DFT results

We ran r²SCAN on CuGaCl4 (space group I-4) and found that its calculated Eg is 2.4 eV.

We ran HSE06 on GaAl6N3P4 (space group R3m) and found that its calculated Eg is 0.2 eV.

When Sr3PbO4 (space group Amm2) is calculated with PBEsol, the lowest zone-center optical phonon frequency (negative if imaginary) is -109.0 1/cm.

We ran vdW-DF-C09 on Ba2LaNbO6 (space group C2/m) (-1% axial strain in the [010] direction) and found that its strain energy per atom is 0.741 meV per atom and its longitudinal stress in uniaxial tension (+) or compression (−) is -1.491 GPa.

We ran r²SCAN on BaY2ZnSe5 (space group I4/mcm) (same cell size and shape as BaLa2ZnSe5) and found that its calculated minimum direct band gap is 1.166 eV.

We ran r2SCAN+D3(BJ) on Sr2TeBr2 (space group R-3m) and found that its harmonic average of the effective mass of holes over crystal directions is 0.753 m₀.

When MoAu3Zn2 (space group P4/mmm) is calculated with PET-OMat-S (machine-learned potential), the bulk elastic modulus is 132 GPa.

We ran r2SCAN+D3(BJ)-ATM on zinc-blende BP (-1% axial strain in the [110] direction) and found that its strain energy per atom is 1.496 meV per atom and its longitudinal stress in uniaxial tension (+) or compression (−) is -4.178 GPa.

When NbRh5 (space group Cmmm) (+1.2% isotropic strain within the (001) plane) is calculated with PBEsol, the volume per atom is 14 Å³/atom.

We ran r2SCAN+D3(BJ) on PbHgBr2I2 (space group C2/m) (remark: doubtful) and found that its average electron effective mass is 0.30 m₀.

We ran HSE06 on CsRbGeF4Br2 (space group I-4m2) and found that its volume per atom is 28 Å³/atom.

We ran mBEEF on TaNb2C2 (space group C2/m) and found that its D(E) averaged from about 0.4 eV below to about 0.4 eV above EF is 0.373 states/eV per atom.

We ran PET-OMat-S (machine-learned potential) on Sn3Si6C (space group Imm2) (+2% isotropic strain within the (001) plane) and found that its lowest zone-center optical phonon frequency (negative if imaginary) is -77.45 1/cm.

Measurements on CaCd2As2 (P-3m1) find a volume of 23.99 Å³/atom (diffraction). We ran PET-MAD-S 1.6 (machine-learned potential) on CaCd2As2 (space group P-3m1) and found that its volume per atom is 24 Å³/atom.

When Nb2TaMo (space group Pmmm) (same cell size and shape as Nb2WMo) is calculated with vdW-DF2 (remark: without LO-TO splitting), the highest phonon wavenumber at q = 0 (without LO–TO splitting) is 233 1/cm.

We ran SCAN on Cs2SCl6 (space group Fm-3m) and found that its harmonic average of the effective mass of holes over crystal directions is 2.605 m₀.

When Sc2CuIn (space group P4/mmm) is calculated with HSE06, the D(E) averaged from about 0.2 eV below to about 0.2 eV above EF is 0.470 states/eV per atom and the avg. Fermi velocity vF is 4.949 10⁵ m/s.

When Cu2Au2SnPbO4 (space group C2) is calculated with PBEsol (remark: without LO-TO splitting), the highest phonon wavenumber at q = 0 (without LO–TO splitting) is 567 1/cm.

We ran PBEsol on FeCo2PdN (space group P4/mmm) and found that its E_f is -0.1 eV atom⁻¹.

We ran PBEsol on Sc3Ir3Rh3AlGa2 (space group Imm2) and found that its bulk elastic modulus is 198 GPa.

We ran r²SCAN on Ra2LaBiO6 (space group R-3) (remark: without LO-TO splitting) and found that its highest phonon wavenumber at q = 0 (without LO–TO splitting) is 651 1/cm.

When YCo4Ga (space group F-43m) (-1% axial strain in the [001] direction) is calculated with PBEsol+DMFT, the largest paramagnetic-state d-shell local moment at long times is 0.667 μ_B, the largest instantaneous d-shell moment m_inst is 1.557 μ_B and the QP mass enhancement is 2.143.

We ran PBEsol on D022 VPd3 (+3% shear, axes [100] and [001]) (remark: without LO-TO splitting) and found that its highest phonon wavenumber at q = 0 (without LO–TO splitting) is 224 1/cm.

We ran r²SCAN on ZrCuSn (space group P-6m2) and found that its ρλ product along [001] is 33.20 10⁻¹⁶ Ω m².

When Zr2CuPdAl2 (space group C2/m) is calculated with r²SCAN (remark: doubtful: the cells may be in different spin or electronic states, so their differences needn't come from the stated change), the mixing energy relative to ZrCuAl and ZrPdAl in the Imma structure is -10.40 meV per atom.

When BaSrCa2P2O (space group I4mm) (-0.5% uniaxial strain along [001]) is calculated with TM, the volume per atom is 24 Å³/atom.

We ran vdW-DF3-opt2 on WNbGe2 (space group P-6m2) and found that its volume per atom is 16 Å³/atom.

When Al3As2Sb (space group P3m1) is calculated with PBEsol, the elastic tensor component C13 is 33.97 GPa, the elastic tensor component C33 is 127.8 GPa, the elastic tensor component C44 is 30.81 GPa, the Hill-averaged Poisson ratio is 0.268, the hardness (Vickers, empirical estimate) is 5.321 GPa and the polycrystalline longitudinal elastic wave velocity vl is 5.321 km s⁻¹.

We ran PBEsol on Ag2ScF5 (space group Immm) (same cell size and shape as Ag2AlF5) (remark: without LO-TO splitting) and found that its highest phonon wavenumber at q = 0 (without LO–TO splitting) is 831 1/cm.

When BaSrIn (space group F-43m) is calculated with rev-vdW-DF2, the volume per atom is 47 Å³/atom.

We ran MACE-MPA-0+D3(BJ) (machine-learned potential) on Ba2AlTaO6 (space group Fm-3m) and found that its volume per atom is 13 Å³/atom.

When MgRuGa (space group I4mm) is calculated with PBEsol, the lattice constant a is 3.177 Å, the unit-cell parameter c is 9.030 Å, the volumetric mass density is 7.111 g/cm³ and the mean nearest-neighbour distance is 2.591 Å.